First-principles data

We ran PET-MAD-S 1.6 (machine-learned potential) on a two-dimensional crystal of PbTe2Zn (biaxial strain ε_∥ = +1%) (remark: without LO-TO splitting) and found that its highest Γ-point phonon frequency is 204 cm^-1.
When AlAs2I2V (space group Amm2) (+3% strain applied along the [100] axis) is calculated with PBE+D3(BJ), the net magnetic moment μ is 0.00 μB/atom.
We ran LDA on PdPt3Si4 (space group Pm) ((010) biaxial strain, ε_∥ = +2.25%, ε_⊥ = 0) and found that its computed E_g is 0.00 eV.
We ran PBEsol on yttrium scandate (space group P63/mmc) (+1.6% strain applied along the [1-100] axis) and found that its m_e* is 0.91 m_0.
When MoTi (space group Cmmm) is calculated with PBEsol, the atomic volume is 15.4 Å³ per atom.
When rutile VO2 (space group P42/mnm) (+1.2% uniaxial strain along [001]) is calculated with PBEsol, the density of states within about 0.2 eV of the Fermi energy is 0.505 states/eV per atom, the DOS spin polarization near E_F is 90.66 %, the maximum atom-resolved spin moment is 1.030 Bohr magnetons, the strain energy E_s is 1.446 meV per atom and the σ_uniaxial (tensile > 0) is 4.216 GPa.
We ran PBEsol on NiPt (space group P-6m2) and found that its net magnetic moment μ is 0.51 μB/atom. As measured, NiPt (disordered, Fm-3m) has a saturation moment per atom of 0.25 μB (disordered, vibrating sample magnetometer).
When CoGePt5Si2 (space group Pm) (biaxially strained by -1% in the (001) plane) is calculated with PBEsol, the longest Co–neighbour distance in the first coordination sphere is 2.343 Å and the perpendicular strain ε_⊥ along the (001) normal is 1.253 %.
We ran PBE0 on HfO8Zr3 (space group I-42m) (biaxially strained by +1.5% in the (110) plane) and found that its computed E_g is 6.56 eV.
When K2TaNbO6 (space group Pm) is calculated with r²SCAN, the atomic volume is 12.8 Å³ per atom.
We ran LDA on Ga2InO6Sc (space group R3) and found that its atomic volume is 10.6 Å³ per atom.
When BaIn2O5Sr (space group Cc) is calculated with SevenNet-0 (machine-learned potential), the formation energy is -2.12 eV per atom.
When BaCaO6TaY (space group F-43m) is calculated with PBE, the density ρ is 6.014 g/cm³, the ⟨d_NN⟩ is 2.218 Å, the a-axis lattice constant is 8.434 Å and the ⟨d_NN⟩ (Ta site, 6-fold coordination) is 1.999 Å.
We ran PBE+U on CuO16P4V3 (space group Pm) and found that its a-axis lattice constant is 4.935 Å, its unit-cell edge length b is 5.928 Å, its length of lattice vector c is 10.00 Å and its angle β between the conventional lattice vectors a and c is 91.90 deg.
When CdGePSb (space group R3m) is calculated with rev-vdW-DF2, the lowest zone-center optical phonon frequency (negative if imaginary) is 29.00 cm^-1.
When bismuth(III) telluride (space group R-3m) is calculated with LDA, the atomic volume is 32.8 Å³ per atom. In the lab, Bi2Te3 (R-3m) shows a volume of 33.95 Å³/atom (diffraction).